DFT results

| formula | symmetry | system | experiment | method | remark | result |
|---|---|---|---|---|---|---|
| Pd3ZnO4 | Pm-3n | - | - | DFT (PBE) | - | density of states within about 0.4 eV of the Fermi level 0.217 states/eV per atom; shear modulus (Hill average) 34.82 GPa; Young's modulus (Hill average) 97.90 GPa; elastic constant C11 258.9 GPa; elastic constant C12 129.8 GPa; elastic constant C44 22.44 GPa |
| MgZnGaAl3O8 | R3m | - | - | DFT (PBE) | doubtful: it includes the strain energy of another functional's geometry | formation energy -2.68 eV/atom |
| PtFe5 | P-3m1 | - | - | DFT (r2SCAN) | doubtful: it includes the strain energy of another functional's geometry | formation energy 0.02 eV/atom |
| In2AlN3 | R3 | - | - | DFT (PBE) | doubtful | static dielectric constant 12.6 |
| WMoN2 | P63/mmc | +2% uniaxial strain parallel to [1-100] | - | DFT (PBEsol) | - | density of states within about 0.2 eV of the Fermi level 0.360 states/eV per atom; uniaxial stress, positive in tension 9.967 GPa |
| Ga2AlInO6 | R3 | under 2 GPa pressure | - | DFT (PBE) | - | calculated smallest direct gap 2.812 eV |
| CuMnF6 | P42nm | - | - | DFT (r2SCAN) | - | net magnetic moment 0.25 μB/atom |
| ScGaO3 | R32 | - | - | MACE-MPA-0 (machine-learned potential) | - | elastic constant C44 68.35 GPa; Poisson's ratio (Hill average) 0.311; longitudinal speed of sound in a polycrystal 7.536 km/s; transverse speed of sound in a polycrystal 3.943 km/s; elastic Debye temperature 590.6 K |
| Pb2HfRuO6 | P4mm | - | - | RPBE | doubtful: it includes the strain energy of another functional's geometry | formation energy -1.71 eV/atom |
| V2HF | P-4m2 | - | - | DFT (PBE) | - | formation energy -0.58 eV/atom |
| VSnS2Se2 | - | 2D sheet, -0.75% in-plane uniaxial strain perpendicular to the shortest lattice vector | - | DFT (PBE) | - | net magnetic moment 0.13 μB/atom |
| galena (PbS) | Fm-3m | - | density 7.6 g/cm³ (galena), a = 5.94 Å (300 K) | DFT (PBEsol) | - | density 7.726 g/cm³; mean distance to the nearest neighbour 2.951 Å; lattice constant a 5.903 Å; mean distance from the Pb site to its 6 nearest neighbours 2.951 Å |
| AlF3 | Pm-3m | input symmetry: R32, No. 155 | AlF3 (R-3c): volume 10.92 Å³/atom (diffraction) | PET-OMat-S (machine-learned potential) | - | volume 12.0 Å³/atom |
| LaBiAl2O6 | I-42m | - | - | DFT (PBE) | - | lattice constant a 5.371 Å; lattice constant c 7.683 Å; density 7.461 g/cm³; mean distance to the nearest neighbour 2.037 Å; shortest distance from Bi to its first shell of neighbours 2.475 Å; longest distance from Bi to its first shell of neighbours 2.942 Å |
| LaCuSTe | P21/c | +1.5% biaxial strain in the (010) plane | - | CHGNet 0.3.0 (machine-learned potential) | - | energy relative to the unstrained cell 1.758 meV/atom; mean in-plane stress, positive in tension 0.775 GPa |
| TaSnS2Se2 | - | 2D sheet | - | DFT (PBE) | - | formation energy -0.61 eV/atom |
| CsLuC2O6 | C2/c | -1% uniaxial strain parallel to [100] | - | DFT (PBE) | - | calculated band gap 4.28 eV |
| W2MoS5Se | - | 2D sheet, ε = +1% along the shortest lattice translation, zero transverse strain | - | DFT (PBEsol) | - | mean distance to the nearest neighbour 2.409 Å; height between the outermost atoms 3.275 Å; shortest distance from S to its first shell of neighbours 2.393 Å; longest distance from S to its first shell of neighbours 2.407 Å |
| Na4TaO4 | I4/m | - | - | SevenNet-0 (machine-learned potential) | without LO-TO splitting | highest zone-center phonon frequency 704 cm-1 |
| Pt3GeSi | Cmcm | - | - | DFT (PBEsol) | doubtful: it includes the strain energy of another functional's geometry | formation energy -0.56 eV/atom |
| PtPdNi2Ge4 | Pm | -1% isotropic strain within the (001) plane | - | DFT (r2SCAN) | - | volume 14.8 Å³/atom |
| ZrTiS4 | P-4m2 | - | - | rSCAN | - | hole mass (harmonic mean over directions) 0.344 m_e |
| CsRbHfF6 | P3m1 | - | - | optB88-vdW | doubtful: it includes the strain energy of another functional's geometry | formation energy -3.69 eV/atom |
| beta-Ge3N4 | P63/m | -3.6% biaxial strain in the (0001) plane | - | HSE06@PBE | - | calculated smallest direct gap 4.158 eV |